Li₂AuSn (F4̄3m, No. 216) (under biaxial strain of +2.4% in the (111) plane) was studied in rev-vdW-DF2, where its V/N equals 18.3 Å3/atom. Experimentally, unstrained Li2AuSn (F-43m) has a volume of 16.68 Å³/atom (diffraction).
Sr₂NbSnO₆ (P4/mmm, No. 123) was studied in LDA, where its V/N equals 13.0 Å3/atom.
Within GFN1-xTB (tight binding), SiGe₇ (P4̄3m, No. 215) is found to have a V/N of 24.0 Å3/atom.
InGa3O6 (Cm) (-1% uniaxial strain along [100]) was studied in GFN1-xTB (tight binding), where its V/N equals 11.8 Å3/atom.
Within PBEsol, Zr₂Ni (I4/mcm, No. 140) (under 6 GPa) is found to have a V/N of 17.0 Å3/atom. Measurements on Zr2Ni (I4/mcm) at ambient pressure find a volume of 18.47 Å³/atom (diffraction).
TaAl (C2/m, No. 12) was studied in MACE-MPA-0 (machine-learned potential), where its V/N equals 16.8 Å3/atom.
Within LDA, PbHgSSe (R3m) (at 1 GPa) is found to have a V/N of 23.0 Å3/atom.
Within PBE, NbSe2F (Amm2) (at 6 GPa) is found to have a V/N of 24.8 Å3/atom.